Simulation summary

According to DD-RSH-CAM with spin-orbit coupling, ordered Ba₀.₅Sr₀.₅TiO₃ (Fm3̄m, no. 225) (at the r2SCAN geometry) has a calculated energy gap of 4.1 eV. When Ba0.5Sr0.5TiO3 (alloy, Pm-3m) is measured, the optical gap is 3.96 eV (film). According to QSGW with the vertex, CaWO4 (I41/a) (on the r2SCAN structure) has a calculated energy gap of 7.4 eV. According to HSEsol, Li₂PbGeS₄ (I4̄2m, no. 121) has a calculated energy gap of 3.0 eV. In experiments on it, the band gap is 2.41 eV (tetragonal). According to vdW-DF2, MgBr2 (P-3m1) has a calculated energy gap of 3.8 eV. Experimentally, MgBr2 (P-3m1) has a band gap of 8.2 eV. At the revPBE+D3 level, perovskite KNiF3 (Pm-3m) shows a calculated energy gap of 1.6 eV. Experiment gives it a band gap of 6.2 eV (cubic perovskite, approximate value). According to CAM-B3LYP, CsCu2I3 (Cmcm) (on the r2SCAN+rVV10 structure) has a calculated energy gap of 6.0 eV. At the an optimally tuned hybrid with spin-orbit coupling level, P2Se5 (P21/c) (on the r2SCAN+rVV10 structure) shows a calculated energy gap of 2.4 eV. At the HSE level, ordered GaSn₀.₅Ge₀.₅S₃ (Fdd2, no. 43) shows a calculated energy gap of 2.1 eV. According to r²SCAN+rVV10, corrected for spin-orbit coupling, anglesite (lead sulfate) has a calculated energy gap of 4.2 eV. According to HSE06+D3, vacancy-ordered double perovskite cesium tellurium bromide has a calculated energy gap of 2.5 eV. Measurements on it find an optical gap of 2.2 eV (optical). At the HSE level, Ni3(BO3)2 (Pnnm) shows a calculated energy gap of 4.9 eV. According to r²SCAN0, CsTmCdTe3 (Cmcm) (on the r2SCAN+rVV10 structure) (remark: 4f levels left out) has a calculated energy gap of 3.1 eV. In the lab, CsTmCdTe3 (Cmcm) shows a band gap of 2.01 eV (orthorhombic).